We ran r²SCAN+rVV10 on C8H11N5 (P-1) and found that its cell volume per atom is 9.0 A^3/atom. When it is measured, the volume is 9.57 Å³/atom (173 K, diffraction).
We ran r²SCAN+U+rVV10 on TlCrI4 (No. 15) and found that its cell volume per atom is 44.7 A^3/atom.
When Li2PdNpO6 (R3) is calculated with DFT-r2SCAN, the cell volume per atom is 10.9 A^3/atom.
When RbIn2NpBr6 (No. 146) is calculated with r²SCAN+rVV10, the cell volume per atom is 37.8 A^3/atom.
We ran DFT-r2SCAN on HfPt5 (No. 65) and found that its cell volume per atom is 15.9 A^3/atom.
We ran DFT-r2SCAN on CuCd(SeO3)2 (P21/c) and found that its cell volume per atom is 14.3 A^3/atom. Measurements on CuCd(SeO3)2 (P21/c) find a volume of 14.13 Å³/atom (293 K, diffraction).
We ran r²SCAN+U on Tl2Ba4Cu2HgO10 (No. 139) and found that its cell volume per atom is 17.0 A^3/atom. In the lab, it shows a volume of 16.53 Å³/atom (diffraction).
We ran DFT-r2SCAN on Ti2Cr3Si (No. 194) and found that its cell volume per atom is 13.2 A^3/atom.
We ran r²SCAN+rVV10 on C10H18O5 (No. 5) and found that its cell volume per atom is 7.8 A^3/atom.
We ran DFT-r2SCAN on La2Ni3Ru (No. 166) and found that its cell volume per atom is 16.8 A^3/atom.
We ran r²SCAN+rVV10 on Fr2GeAs2 (Ibam) and found that its cell volume per atom is 37.7 A^3/atom.
We ran DFT-r2SCAN on VNi3Zn2 (No. 123) and found that its cell volume per atom is 11.6 A^3/atom.
When C9H3N3 (No. 15) is calculated with r²SCAN+rVV10, the cell volume per atom is 12.7 A^3/atom. In experiments on C9H3N3 (C2/c), the volume is 13.50 Å³/atom (153 K, diffraction).
We ran DFT-r2SCAN on Li2BaCd2Ge2 (No. 166) and found that its cell volume per atom is 22.9 A^3/atom.
When LaNi3Pt2 (No. 65) is calculated with DFT-r2SCAN, the cell volume per atom is 15.8 A^3/atom.
We ran DFT-r2SCAN on Mg3Ag2Bi (No. 123) and found that its cell volume per atom is 21.0 A^3/atom.